Computed values

PET-OMat-S (machine-learned potential) gives Al₃InLa₂ in #25 a ΔEf of -0.47 eV atom⁻¹.
AM05 predicts that Ni₃SSe₂ in #156 (remark: doubtful: it includes the strain energy of another functional's geometry) has a ΔEf of -0.20 eV atom⁻¹.
SevenNet-0 (machine-learned potential) predicts that EuS₂Sr in #123 has a ΔEf of -2.14 eV atom⁻¹.
r²SCAN+rVV10 predicts that NbSi₆V₂ in #21 (remark: doubtful: it includes the strain energy of another functional's geometry) has a ΔEf of -0.47 eV atom⁻¹.
r²SCAN+D3(BJ) predicts that AuNdPb in #186 (remark: doubtful: it includes the strain energy of another functional's geometry) has a ΔEf of -0.74 eV atom⁻¹.
rev-vdW-DF2 predicts that AsIW in #187 has a ΔEf of 0.35 eV atom⁻¹.
PBE gives N₂TiZr in #123 a ΔEf of -1.68 eV atom⁻¹.
LDA predicts that Ba₂O₆PbSn in #123 (remark: doubtful: it includes the strain energy of another functional's geometry) has a ΔEf of -2.31 eV atom⁻¹.
PBEsol gives an atomically thin sheet of WSe₂ (tungsten diselenide) a ΔEf of -0.47 eV atom⁻¹.
optB88-vdW predicts that cubic zirconium mononitride has a ΔEf of -2.02 eV atom⁻¹. Experiment gives ZrN (Fm-3m) a formation enthalpy of -365.3 kJ/mol (fcc metal lattice, 298 K).
PET-OMAD-S (machine-learned potential) predicts that PtSeTe in P3m1 (P3m1 order with 75% unlike pairs) (remark: doubtful: it includes the strain energy of another functional's geometry) has a ΔEf of -0.38 eV atom⁻¹.
vdW-DF-cx gives Sb₄Si₃ in #176 (remark: doubtful: it includes the strain energy of another functional's geometry) a ΔEf of 0.44 eV atom⁻¹.
r²SCAN gives GeO₄Si in #186 a ΔEf of -2.30 eV atom⁻¹.
SevenNet-l3i5+D3(BJ) (machine-learned potential) gives CO₄Si in #65 (remark: doubtful: it relaxed to a cell whose proportions differ from the given one's by over 8%) a ΔEf of -1.30 eV atom⁻¹.
PBEsol predicts that cubic indium(III) nitride has a ΔEf of -0.02 eV atom⁻¹. As measured, InN (P63mc) has a formation enthalpy of -17 kJ/mol, or -0.089 eV/atom (298 K, Barin thermochemical tables).
vdW-DF-C09 predicts that Mo3VSe4Te4 in Cm (remark: doubtful: it includes the strain energy of another functional's geometry) has a ΔEf of -0.46 eV atom⁻¹.
PET-OMat-S (machine-learned potential) predicts that Ag₃Zn in #65 has a ΔEf of -0.04 eV atom⁻¹.
MACE-MPA-0 (machine-learned potential) gives Cu₂LiNaO₄ in #2 a ΔEf of -1.16 eV atom⁻¹.
r²SCAN predicts that IrCu5 in C2/m (remark: doubtful: it includes the strain energy of another functional's geometry) has a ΔEf of 0.05 eV atom⁻¹.
r²SCAN gives CuGaTe₂ (copper gallium telluride) in #141 a ΔEf of -0.09 eV atom⁻¹. When CuGaTe2 (I-42d) is measured, the formation enthalpy is -168.2 kJ/mol.
SevenNet-0 (machine-learned potential) gives AuLi2Cl3 in Cmcm a ΔEf of -1.26 eV atom⁻¹.
PET-OMAD-S (machine-learned potential) predicts that Be₃CdS₂Se₂ in #156 has a ΔEf of -0.78 eV atom⁻¹.
PBEsol gives Cl₃Na₂P₃Ta₂ in #38 a ΔEf of -0.58 eV atom⁻¹.
LDA predicts that Nb₂ReS₈W in #25 (remark: doubtful: it includes the strain energy of another functional's geometry) has a ΔEf of -1.12 eV atom⁻¹.
PET-OMAD-S (machine-learned potential) predicts that AlGa₂Sb₃ in #156 (P3m1 order with 17% unlike pairs) has a ΔEf of -0.12 eV atom⁻¹.
LDA predicts that Cu₃In₂Ni₃ in #25 has a ΔEf of -0.07 eV atom⁻¹.
WC gives LiScSe₂ in #74 (remark: doubtful: it includes the strain energy of another functional's geometry) a ΔEf of -1.60 eV atom⁻¹.
LAK predicts that NaMgPt4 in P-6 (remark: doubtful: it includes the strain energy of another functional's geometry) has a ΔEf of -0.39 eV atom⁻¹.
r²SCAN gives Ge6S5Se in P2/m a ΔEf of -0.14 eV atom⁻¹.
PBE predicts that Mg4CGe in P4/mmm has a ΔEf of 0.12 eV atom⁻¹.
r²SCAN predicts that CoFeSi₄ in #74 has a ΔEf of -0.24 eV atom⁻¹.
PBE gives CN₂V₆ in #149 (remark: doubtful: it includes the strain energy of another functional's geometry) a ΔEf of -0.84 eV atom⁻¹.